AM05 run on V2MnGa (space group Ama2) (remark: doubtful: it includes the strain energy of another functional's geometry) finished: formation energy per atom = -0.3 eV/atom
rev-vdW-DF2 run on Ba2FeZnN (space group #123) (remark: not the ground state; doubtful) finished: volume per atom = 23 Å³/atom
AM05 run on hafnium(IV) silicate (space group #216), uniaxial strain ε = +2.4% along [110] finished: volume per atom = 23 Å³/atom [measured: unstrained HfSiO4 (I41/amd): volume = 10.73 Å³/atom (diffraction)]
HSE06+D3(BJ) run on IBrCl2 (space group #2) finished: volume per atom = 31 Å³/atom